DFT results

When W5NbAl2 (P-4m2) is calculated with r2SCAN+SOC, the volume is 15.6 Å³ per atom.
When SrSnTeO6 (P312) is calculated with PBEsol, the elastic Debye temperature is 392.5 K.
We ran PBEsol on Li3NaSe2 (P-4m2) and found that its mean electron mass is 0.27 electron masses.
We ran HSE06 on BiIn4CaSb (Cm) (remark: doubtful: it relaxed to a cell whose proportions differ from the given one's by over 8%) and found that its density of states within about 0.4 eV of the Fermi level is 0.425 states/eV per atom, its highest zone-centre vibration of the computed cell is 179.9 cm⁻¹ and its energy of mixing from CaIn4Bi2 and CaIn4Sb2 in the C2/m structure is 2.411 meV/atom.
When Sc4In2YLaTe4 (I4mm) is calculated with PBEsol, the energy of formation is -0.70 eV per atom.
As measured, AgInO2 (R-3m) has a volume of 14.63 Å³/atom (diffraction). When delafossite silver indium oxide (R-3m) is calculated with r²SCAN, the volume is 14.8 Å³ per atom.
Experiment gives CaTe (Fm-3m) an optical gap of 4.1 eV. We ran revM06 on rock-salt calcium monotelluride and found that its calculated band gap is 3.90 eV.
Measurements on unstrained IrO2 (P42/mnm) find a volume of 10.68 Å³/atom (diffraction). We ran PET-OMAD-S (machine-learned potential) on IrO2 (P42/mnm) (-1% uniaxial strain along [100]) and found that its volume is 10.5 Å³ per atom.
When InAl6P6As (R3m) (on the lattice of GaAl6P6As) is calculated with r²SCAN, the lowest optical phonon at the zone centre (negative if imaginary) is 42.90 cm⁻¹.
When CrTaNb (Imma) is calculated with MACE-MPA-0 (machine-learned potential), the volume is 16.3 Å³ per atom.
When TiZrBe4 (Immm) (under biaxial strain of -1% in the (001) plane) is calculated with HSE06, the calculated band gap is 0.00 eV.
When strontium metavanadate (C2/m) (P = 2 GPa) is calculated with HSE06, the calculated band gap is 3.88 eV.
We ran optB88-vdW on MoTi5N6 (P-62m) and found that its net moment is 0.20 μB per atom.
When SnTiO4 (I-4m2) is calculated with rigid-ion Morse (force field), the volume is 12.3 Å³ per atom.
We ran HISS+SOC on W2Si (P-3m1) (keeping the W2Al lattice) and found that its density of states within about 0.2 eV of the Fermi level is 0.516 states/eV per atom and its mean Fermi velocity is 6.852 10⁵ m/s.
We ran PBEsol on RuAl7 (P-1) and found that its lowest optical phonon at the zone centre (negative if imaginary) is 125.0 cm⁻¹, its electron-phonon coupling constant λ is 0.745 and its electrons' mean free path at 300 K is 4.294 nm.
We ran LDA on ZrHfS3Se (Cm) (remark: doubtful) and found that its mean electron mass is 0.58 electron masses.
We ran PBEsol on GaIn5Sb6 (P-4m2) and found that its bulk modulus is 44 GPa.
When Al3NPAs (Imm2) (under uniaxial strain of +0.5% in the [010] direction) is calculated with LAK, the calculated smallest direct gap is 1.083 eV.
We ran PET-OMat-S (machine-learned potential) on RhMn4Ta (F-43m) and found that its longitudinal speed of sound in a polycrystal is 5.732 km/s, its transverse speed of sound in a polycrystal is 2.987 km/s and its elastic Debye temperature is 428.4 K.
When CuLiTi4 (Cmmm) is calculated with HSE06, the density of states within about 0.2 eV of the Fermi level is 0.421 states/eV per atom.
We ran TPSS on InPd2 (Fd-3m) and found that its volume is 17.6 Å³ per atom.
We ran PBEsol on RhPTe (P213) (remark: without LO-TO splitting) and found that its top optical phonon is 359 cm⁻¹.
When Bi2BaO4 (R-3m) is calculated with rVV10 (remark: without LO-TO splitting), the top optical phonon is 394 cm⁻¹.
When GaTi6Si (Pm-3) is calculated with PET-OMat-S (machine-learned potential), the volume is 15.9 Å³ per atom.
When AlGa3Sb4 (P-43m) (P = 4 GPa) is calculated with r²SCAN (remark: without LO-TO splitting), the top optical phonon is 344 cm⁻¹.
When cubic perovskite strontium ferrate(IV) is calculated with BEEF-vdW, the volume is 11.6 Å³ per atom.
We ran HSE06 on ZnHg3CdTe5 (R3m) and found that its energy of formation is -0.40 eV per atom.
We ran PBEsol on Zn3MgSe2Te2 (P3m1) (remark: doubtful) and found that its static permittivity is 10.4.
We ran v2-sregTM on AlGa2InSb4 (P-42m) and found that its hole mass (harmonic mean over directions) is 0.089 m_e.
We ran BEEF-vdW on RuAsP (Pmn21) (under biaxial strain of +1% in the (001) plane) and found that its calculated smallest direct gap is 0.851 eV.
When KLi2As (R3m) (on the lattice of KLi2P) is calculated with M08-HX, the calculated band gap is 2.16 eV.